When EuBiThO5 in P4/nmm is calculated with r2SCAN+rVV10, the density is 9.06 g/cm³, the cohesive energy is 6.20 eV/atom and the states at Fermi level is 0.07 per eV per atom.
When FeKMnP2 in Cmme, no. 67 is calculated with r2SCAN+rVV10, the net magnetic moment is 0.0 μB per atom.
We ran r2SCAN on B4Ir2Li7Rh5 in Amm2, no. 38 and found that its net magnetic moment is 0.0 μB per atom.
When Ca2Sb2Zn in Ibam, no. 72 is calculated with PBE, the volume is 29 Å³ per atom.
We ran r2SCAN+rVV10 on Rb3BiBr6 in P21/c and found that its volume is 38 Å³ per atom.
When KO4SrTa in Cmcm, no. 63 is calculated with r2SCAN, the formation energy is -3.0 eV per atom.
When Mo2O23P4Si4 in P-1, no. 2 is calculated with r2SCAN+U, the net magnetic moment is 0.0 μB per atom.
When BaSrO2 in P63/mmc is calculated with PBE, the net magnetic moment is 0.0 μB per atom.
We ran r2SCAN+rVV10 on AlCsGe3O8 in P-1, no. 2 and found that its density is 5.02 g/cm³, its energy above competing phases is 25 meV/atom and its cohesive energy is 5.25 eV/atom.
We ran r2SCAN on Na2Mo3O10 in Fmm2 and found that its formation energy is -2.1 eV per atom.
When titanium(IV) nitride (Ti3N4) in C2/m, no. 12 is calculated with r2SCAN, the density is 4.46 g/cm³, the energy above competing phases is 28 meV/atom and the cohesive energy is 6.38 eV/atom.
When Br6Tl4V in Im-3m, no. 229 is calculated with r2SCAN+U+rVV10, the largest atomic moment is 2.60 μB, the magnetisation is 0.00 T and the lead of parallel spins over the best other order is -1 meV per magnetic atom.
We ran PBE on Mn2NiPd in I4/mmm and found that its formation energy is -0.2 eV per atom.
We ran r2SCAN on Ag2AuGd6 in P-62m, no. 189 and found that its bulk modulus is 54 GPa.
As measured, Li2S (Fm-3m) has a formation enthalpy of -441.4 kJ/mol (298 K). We ran HSE06 on Li2S in P63/mmc and found that its formation energy is -1.3 eV per atom.
We ran r2SCAN on Nb2O12Pu5 in C2/m, no. 12 and found that its calculated band gap is 0.0 eV.
We ran r2SCAN on antipovite (Cu5O10P2) and found that its spin polarisation of a current along its best direction is 0.0 %, its largest altermagnetic splitting is 0.00 eV and its mean altermagnetic splitting is 0.000 eV.
When Mn2V in I4/mmm, no. 139 is calculated with r2SCAN, the formation energy is -0.2 eV per atom.
We ran PBE force theorem on Co4S5Se3 in R3, no. 146 (transition: Curie) and found that its Curie-Weiss temperature by the force theorem is 358 K, its magnon bandwidth by the force theorem is 257 meV and its spin-wave stiffness by the force theorem is 550 meV Å².
We ran HSE06 on CoF3He in I4/mcm, no. 140 and found that its volume is 11 Å³ per atom.
When Na7Pb5Pd3 in P31m, no. 157 is calculated with r2SCAN, the largest atomic moment is 0.05 μB, the magnetisation is 0.01 T, the size of the spin polarisation at Fermi level is 4 % and the lead of parallel spins over the best other order is 0.7 meV per magnetic atom.
When H4O4Pb in Cc, no. 9 is calculated with r2SCAN+rVV10, the volume is 9 Å³ per atom.
When CuI3O9 in P63, no. 173 is calculated with r2SCAN+rVV10, the volume is 14 Å³ per atom.
When RbCo(CN)2 in Amm2 is calculated with r2SCAN, the density is 3.26 g/cm³, the energy above competing phases is 68 meV/atom and the cohesive energy is 5.22 eV/atom.